| crystal | space group | system | theory | remark | result | measured |
|---|---|---|---|---|---|---|
| iron osmium arsenide (Fe₂OsAs₆) | Pnnm | - | DFT-HSE06 | - | calculated direct gap Eg^dir 1.59 eV | - |
| LiNiCr4S8 | F-43m | - | DFT-r2SCAN | - | formation energy -1.00 eV per atom | - |
| KAgBr3 | C2/m | - | r2SCAN+rVV10 | - | V/N 29.5 Å3/atom | - |
| K₂Co(SeO₄)₂·2H₂O | P1̄ | - | r2SCAN+U | - | V/N 12.5 Å3/atom | volume = 12.52 Å³/atom (diffraction) |
| Ca₉Si₃Sb₂ | I4̄m2 | - | DFT-r2SCAN | - | volumetric mass density 2.41 g/cm³; E_compound − E_competing phases 82 meV/atom; cohesive energy per atom 3.42 eV per atom | - |
| TlCdCl₃ (thallium cadmium chloride) | P4/mmm | - | r2SCAN+rVV10 | - | formation energy -1.33 eV per atom | - |
| silver iron chloride (AgFeCl₆) | P1̄ | - | r2SCAN+U+rVV10 | - | net magnetization 0.00 μB/atom | - |
| gold rhenium chloride (Au₂ReCl₆) | P2₁/m | - | r2SCAN+rVV10 | - | V/N 26.0 Å3/atom | - |
| osmium tungsten germanide (Os₂WGe) | Fm3̄m | - | DFT-r2SCAN | - | volumetric mass density 17.95 g/cm³; E_compound − E_competing phases 507 meV/atom; cohesive energy per atom 6.56 eV per atom; D(EF) 0.80 per eV per atom | - |
| Rb3TiF6 | I4/mmm | - | r2SCAN+U | the magnetic order is undecided | maximum on-site magnetic moment 0.71 μB; saturation magnetisation μ_0M_s 0.06 T; energy advantage of parallel spin alignment over the best alternative arrangement 0.0 meV per magnetic atom | - |
| RhBaSbF | P4/nmm | - | DFT-r2SCAN | - | calculated band gap 0.00 eV | - |
| MgBrCl (magnesium bromide chloride) | P2₁/c | - | HSE06+D3 | - | net magnetization 0.00 μB/atom | - |
| Ni2In-type CaH2 | P63/mmc | - | r2SCAN+rVV10 | - | net magnetization 0.00 μB/atom | - |
| calcium indium arsenide (Ca₃In₂As₄) | Pnnm | gap: G0W0, wavelength: 589, thickness: 500 | G0W0 from r2SCAN | - | calculated G0W0 band gap to which the spectrum is shifted 1.07 eV | - |
| lithium manganese chromium oxide (Li₂MnCrO₄) | C2/c | - | r2SCAN+U | - | volumetric mass density 4.29 g/cm³; E_compound − E_competing phases 17 meV/atom | - |
| chalcopyrite CuAlSe2 | I-42d | - | DFT-r2SCAN | - | reaction energy for release of solid selenium 1.02 eV per Se atom; first-step mass loss due to Se release 12.7 % | - |